Calculated properties

Within TM, Hf4RhZn [P4/mmm] (+1% (001) biaxial strain) is found to have a V/N of 19 A^3/atom. BaSnO3 [R-3c] was studied in HSE, where its theoretical band gap equals 2.6 eV. Experimentally, BaSnO3 (Pm-3m) has a band gap of 3.15 eV (powder, diffuse reflectance). Within r²SCAN, InGaSb2 [P4/nmm] is found to have a DOS near E_F (about ±0.4 eV) of 0.361 states/eV per atom. Cu2Ni3Sn2 [R-3m] (at the lattice parameters of Au2Ni3Sn2) was studied in GGA-PBEsol, where its ab-plane electron-phonon resistivity at room temperature equals 16.10 μΩ-cm, its phonon-limited resistivity along the c axis at room temperature equals 37.03 μΩ-cm, its e-ph coupling constant equals 0.477 and its average distance an electron travels between collisions at room temperature equals 5.701 nm. CO2 [R-3m] (under 1.5 GPa pressure) was studied in MACE-MPA-0+D3(BJ) (machine-learned potential), where its lowest optical phonon frequency at Γ (imaginary shown as negative) equals 152.9 cm-1. HT-LiCoO2 was studied in PET-OMat-S (machine-learned potential), where its V/N equals 8 A^3/atom. In experiments on it, the volume is 8.06 Å³/atom (diffraction). Ca2MgN2 [C2/m] was studied in HSE, where its theoretical band gap equals 1.0 eV. Al3B2As5 [Imm2] was studied in r²SCAN, where its lowest optical phonon frequency at Γ (imaginary shown as negative) equals 83.83 cm-1, its Tr(κ_L)/3 at room temperature equals 42.92 W/(m·K) and its average lattice thermal conductivity of the isotopically pure crystal at room temperature equals 43.15 W/(m·K).